Calculations on cubic Al5Au4Ga3 (P-43m) with MACE-MPA-0 (machine-learned potential) yield an arithmetic mean of the Voigt and Reuss shear moduli of 30.76 GPa, a Hill Young's modulus E_H of 82.94 GPa, a frequency of the highest optical mode at Γ in the computed cell of 285.6 cm⁻¹, an energy of mixing ΔE_mix (reference states: AuAl2 and AuGa2, both in space group Fm-3m) of 10.11 meV atom⁻¹, a Voigt-Reuss-Hill Poisson ratio ν_VRH of 0.348 and a longitudinal sound velocity v_l (polycrystalline) of 3.992 km s⁻¹.
Calculations on trigonal Cd5HgS6 (P3m1) with DFT-PBEsol yield a unit-cell edge length a of 4.130 angstrom and a lattice parameter c of 20.16 angstrom.
With DFT-PBE, we obtain for the (101) surface of tetragonal BaNi2As2 (I4/mmm) (11.5 Å film) a work function φ of 4.17 eV.
With LDA+SOC, we obtain for a sheet of BiSbTe3 (R3m) (2 layers) a work function φ of 5.07 eV.
Calculations on tetragonal HfO8Ti3 (I-42m) with SCAN (remark: doubtful: it includes the strain energy of another functional's geometry) yield a ΔE_f of -3.45 eV atom⁻¹.
Calculations on a two-dimensional (2D) nanosheet of rhombohedral InTe (R3m) (3 layers thick) with HSE06@PBE yield a calculated E_g of 1.15 eV. In experiments on InTe (P63/mmc), the band gap is 1.8 eV (film, 2 layers, scanning tunnelling spectroscopy).
Calculations on ZnSnO3 (C2/m) with DFT-PBE yield a unit-cell edge length a of 11.42 angstrom, a cell parameter along the b axis of 3.250 angstrom, a lattice parameter c of 8.441 angstrom, a ρ of 5.428 g/cm^3, a mean nearest-neighbour distance of 2.003 angstrom and a lattice angle β of the conventional cell of 115.0 degrees.
Calculations on a (001) slab of pyrite-type NiS2 (11.0 Å slab) with DFT (r2SCAN) (remark: doubtful: it includes the strain energy of another functional's geometry) yield an E_surf of 0.16 J m-2.
With hybrid DFT (HSE06), we obtain for neutral Se_Mo (next to 3 S and 3 Se) in trigonal Mo2S3Se (P3m1) (simulation box of 24 atoms) a calculated widest band gap in the vicinity of the Fermi level of 0.587 eV and a calculated energy gap between occupied and unoccupied states of 0.243 eV. In experiments on Mo2S3Se (alloy, P63/mmc), the optical gap is 1.79 eV (1 layer, photoluminescence).
With MS2, we obtain for neutral V_Ta (site 2 of 3) in trigonal C3HfTa2 (P-3m1) (simulation box of 48 atoms) a DOS within ~0.4 eV of E_F of 0.258 states/eV per atom.
Calculations on MgTe (F-43m) with DFT-PBE yield a unit-cell edge length a of 6.508 angstrom, a ρ of 3.660 g/cm^3, a mean nearest-neighbour distance of 2.818 angstrom and an average distance between Mg and its 4 nearest neighbours of 2.818 angstrom. As measured, MgTe (F-43m) has a = 6.42 Å (zincblende). As measured, MgTe (wurtzite, P63mc) has a density of 3.85 g/cm³.
Calculations on trigonal AgCl2Cu (P3m1) with hybrid DFT (HSE06) yield a calculated E_g of 2.08 eV.
Calculations on a (100) slab of orthorhombic GaSbTi (Fdd2) (6.7 Å slab) with rev-vdW-DF2 (remark: doubtful: it includes the strain energy of another functional's geometry) yield an E_surf of 1.25 J m-2.
With HSE06@PBE, we obtain for a sheet of WMoS2Se2 (Pm) (1 layer) (remark: doubtful) a VBM depth below vacuum of 6.05 eV.
Calculations on the (010) surface of Zn2SiO4 (Pbam) (4.7 Å film) with DFT (LDA) (remark: doubtful: it includes the strain energy of another functional's geometry) yield an E_surf of 1.63 J m-2.
With DFT-PBE, we obtain for the (11-20) surface of 2H-BaMnO3 (P63/mmc) (5.8 Å film) (remark: not the ground state) a net magnetic moment μ of 0.60 μB per atom.
Calculations on orthorhombic AlAs2Ga2Sb (Imm2) with revTPSS yield a calculated minimum direct band gap of 0.610 eV.
Calculations on neutral V_Hf in tetragonal HfRu2Si2Sr (P4mm) (simulation box of 24 atoms) with DFT-PBE yield a mean radial displacement of the defect's first coordination shell (positive outward) of -0.014 angstrom and a maximum host-atom displacement of 0.121 angstrom.
Calculations on neutral v_O (site 2 of 3) in orthorhombic O8Ti3V (Cmmm) (simulation box of 24 atoms) with DFT-PBEsol (remark: doubtful) yield a DOS within ~0.4 eV of E_F of 0.410 states/eV per atom.
With HSE06@PBE, we obtain for a (11-20) slab of rhombohedral CdSe2Zn (R3m) (8.3 Å slab) a calculated minimum direct band gap of 2.424 eV. As measured, bulk CdSe2Zn (alloy, F-43m) has a band gap of 2.1 eV (experimental value quoted from Adachi's 2009 compilation).
With HSE06@PBE, we obtain for a sheet of SnSSe (C2/m) (1 layer) a VBM depth below vacuum of 6.61 eV.
With DFT-PBEsol, we obtain for a (10-10) slab of rhombohedral C2HfTa (R-3m) (5.5 Å slab) a calculated E_g of 0.00 eV.
Calculations on rhombohedral GaInN2 (R3m) with revPBE yield a calculated widest band gap in the vicinity of the Fermi level of 0.270 eV and a calculated energy gap between occupied and unoccupied states of 0.270 eV. Experiment gives In0.5Ga0.5N (alloy, wurtzite, P63mc) a band gap of 1.75 eV (film, 295 K, optical absorption).
With DFT-PBE, we obtain for monoclinic Cu6Pt (C2/m) a ΔE_f of -0.06 eV atom⁻¹.